DFT results

Gd₄GaSbS₉ (Aea2) by B3LYP => calculated least direct gap 3.55 eV [measured: band gap 2.41 eV (orthorhombic)]
orthorhombic LaScO3 (Pnma), on the r2SCAN structure by r²SCAN0 => calculated least direct gap 7.00 eV [measured: band gap 6.0 eV (onset of optical conductivity)]
Pb7O4(BO3)Br3 (C2/c), on the r2SCAN structure by r²SCAN0 => calculated least direct gap 3.83 eV
CdCl2 (R-3m) by AM05 (remark: it relaxed far from the starting structure) => calculated least direct gap 4.02 eV [measured: band gap 6.4 eV (single crystal, near-normal-incidence reflectance)]
ThOS (thorium oxysulfide) (P4/nmm), at the r2SCAN geometry by an optimally tuned hybrid with spin-orbit coupling => calculated least direct gap 2.29 eV [measured: band gap 2.22 eV (single crystal, single-crystal optical absorption)]
zinc aluminate spinel, at the r2SCAN geometry by G0W0@r²SCAN => calculated least direct gap 7.25 eV
Li₂In₂SiS₆ (Cc), at the r2SCAN geometry by DD-RSH-CAM with spin-orbit coupling => calculated least direct gap 4.03 eV [measured: band gap 3.61 eV]
chalcopyrite cadmium germanium phosphide (I4̄2d) by optB88-vdW => calculated least direct gap 0.53 eV [measured: band gap 1.72 eV (chalcopyrite, 300 K, direct, undoped)]
cesium tin(IV) iodide double perovskite, structure relaxed with r2SCAN+rVV10 by G0W0@HSE06 => calculated least direct gap 1.77 eV
Cu₂CdSiS₄ (Pmn2₁) by HSEsol => calculated least direct gap 2.36 eV [measured: band gap 2.45 eV (orthorhombic)]
Zn2MoO4(TeO3) (P21), on the r2SCAN structure by QSGW => calculated least direct gap 6.75 eV
In₂Te₃ (indium(III) telluride) (Imm2) by LDA => calculated least direct gap 0.10 eV [measured: In2Te3 (F-43m): smallest direct gap 1.14 eV (298 K)]
Rb4Ge(P2Se6)2 (Pca21) by PBEsol => calculated least direct gap 1.39 eV
CsSmGeSe₄ (P2₁2₁2₁), structure relaxed with r2SCAN+rVV10 by CAM-B3LYP (remark: 4f levels left out) => calculated least direct gap 5.28 eV [measured: band gap 2.2 eV]
CuCd(SeO₃)₂ (P2₁/c) by B3LYP => calculated least direct gap 3.88 eV
NaInSe₂ (R3̄m), at the r2SCAN geometry by DD-RSH-CAM with spin-orbit coupling => calculated least direct gap 2.45 eV
sodium sulfate-V by r²SCAN0 => calculated least direct gap 8.40 eV
K₂SiO₃ (potassium metasilicate) (P2₁/c) by r²SCANh => calculated least direct gap 5.38 eV
Sm₂Ti₂O₅S₂ (I4/mmm), at the r2SCAN geometry by DD-r²SCANH (remark: 4f levels left out) => calculated least direct gap 2.27 eV [measured: band gap 2.0 eV]
β-germanium disulfide by r²SCANh => calculated least direct gap 3.44 eV
Na₃Sn₂ClF₆ (R3̄c), at the r2SCAN geometry by G0W0@r²SCAN => calculated least direct gap 5.98 eV
Cs₂HgCl₄ (cesium tetrachloromercurate) (Pnma) by HSE06, corrected for spin-orbit coupling => calculated least direct gap 4.41 eV
Na₂CdGe₂Se₆ (Cc) by HSE06+D3 => calculated least direct gap 2.48 eV
Ba₃V₂O₈ (barium orthovanadate) (R3̄m), at the r2SCAN geometry by HSE06 with spin-orbit coupling => calculated least direct gap 5.55 eV [measured: optical gap 4.0 eV (rhombohedral, fundamental absorption boundary, optical absorption)]
monoclinic strontium chromate, at the r2SCAN geometry by r²SCANh => calculated least direct gap 3.99 eV
BaV2O5(SeO3) (Pnma), on the r2SCAN structure by r²SCAN0 => calculated least direct gap 4.27 eV [measured: band gap 2.13 eV (powder, UV-vis diffuse reflectance)]
KInS₂ (C2/c) by PBE0 => calculated least direct gap 3.90 eV
Dy₂S₃ (dysprosium(III) sulfide) (Pnma), at the r2SCAN geometry by G0W0@PBE (remark: 4f levels left out) => calculated least direct gap 1.78 eV [measured: band gap 1.77 eV (orthorhombic)]
Cs₂ZnGe₃S₈ (P2₁/c) by HSE06 (remark: it relaxed far from the starting structure) => calculated least direct gap 3.41 eV
B4C (Cm) by B3LYP => calculated least direct gap 4.78 eV [measured: B4C (icosahedral, R-3m): band gap 2.0 eV]
1T-platinum disulfide by BEEF-vdW => calculated least direct gap 1.33 eV
m-hafnium oxide, at the r2SCAN geometry by evGW0 => calculated least direct gap 6.52 eV [measured: smallest direct gap 5.61 eV (monoclinic, powder, 300 K, diffuse reflectance)]